Calculated properties

| Formula | Symmetry | System | measured | Theory | Result |
|---|---|---|---|---|---|
| NiAs-type aluminum arsenide | - | -1.2% equibiaxial strain in (0001) | unstrained AlAs (F-43m): volume 22.67 Å³/atom (diffraction) | r2SCAN | volume 17.8 Å³/atom |
| BaCdBiF | P4/nmm | - | - | HSE06 | calculated smallest direct gap 0.796 eV |